DFT results

Crystal, Space group, Theory, Remark, Volume [Å3/atom], experiment
AgAlSe2, Pna21, PBEsol, -, 24.1, AgAlSe2 (I-42d): volume 23.83 Å³/atom (diffraction)
AuPO4, I-4, HSE06, -, 12.7, -
GaBN2, P-4m2, MACE-MPA-0+D3(BJ) (machine-learned potential), -, 8.3, -
CoNiInSb, P21, r2SCAN, -, 15.7, -
C, Fd-3m, PBEsol, -, 5.6, volume 5.67 Å³/atom (diffraction)
Rb2Ba2AsSb, P4mm, PBEsol, -, 45.5, -
TiPdSi, No. 62, PET-OMAD-S+D3(BJ) (machine-learned potential), -, 13.9, -
Sc₃Au₂Ga₄, No. 12, r2SCAN, -, 18.2, -
Sb2InS4Cl, P-1, r2SCAN, -, 24.2, "Sb2InS4Cl (C2/m): volume 24.32 Å³/atom (293 K, diffraction)"
Mn₃Sn, No. 194, PET-OMat-S (machine-learned potential), -, 13.1, -
NiCu₆, No. 2, HSE12s, -, 11.8, -
HgP₂, No. 96, SevenNet-l3i5 (machine-learned potential), -, 24.0, -
Zr3Co4Ge4, Immm, PBEsol, -, 14.5, -
Hg4TeSO8, P2, MACE-MPA-0+D3(BJ) (machine-learned potential), -, 18.8, -
Ag₂Al₃, No. 164, PBEsol, -, 17.5, -
Y₃InIr₄O₁₄, No. 166, PBEsol, -, 11.6, -
ScIn₂GaO₆, No. 146, LDA, -, 11.3, -
Ta2Pt2SiGe, Pm, HSE06, -, 15.7, -
In6Ga4As3P3Sb4, C222, PBEsol, doubtful: it relaxed to a cell whose proportions differ from the given one's by over 8%, 27.5, -
Sc₂Hf₂Ir₃, No. 12, PET-MAD-S 1.6 (machine-learned potential), -, 19.0, -
BaCaLa, No. 129, r2SCAN+SOC, -, 47.9, -
Ti₂MoC₂N, No. 44, TM, -, 10.0, -
Ti5MoSi2, P-4m2, r2SCAN, -, 15.2, -
RuBi2, Pnnm, HSE06, -, 23.5, -
dicobalt nitride, No. 58, MACE-MPA-0 (machine-learned potential), -, 9.1, volume 9.52 Å³/atom (diffraction)
AuAlS₂, No. 12, HSE06, -, 19.4, -
Pb3Sn2S3Se2, I4mm, PBEsol, -, 26.0, -
ZrTiWTe6, P312, rev-vdW-DF2, -, 26.9, -
MgZn₂NiO₄, No. 65, r2SCAN, -, 9.5, -
Pt₈Ge, No. 139, r2SCAN, -, 15.2, -
Mg₂CaZnO₄, No. 25, rigid-ion Morse (force field), -, 10.6, -
luzonite AlGa3As4, P-43m, GFN1-xTB (tight binding), -, 23.4, -